{"formula": "orthorhombic LaTaO4", "measured": "LaTaO4 (P21/c): highest zone-centre phonon = 832 cm⁻¹ (polycrystal, 97.5% dense, infrared reflectivity fit)", "xc": "PBEsol, harmonic", "lowest non-acoustic phonon frequency at Γ using the PBEsol functional (negative values denote imaginary modes) [cm⁻¹]": 55, "ω_max(Γ) (PBEsol, no NAC) [cm⁻¹]": 816, "lowest phonon frequency at cell-doubling q-points (PBEsol, negative if imaginary) [cm⁻¹]": -34, "largest imaginary phonon frequency from PBEsol (shown as negative, 0 if none) [cm⁻¹]": -34, "maximum lattice vibrational frequency at the PBEsol level [cm⁻¹]": 891}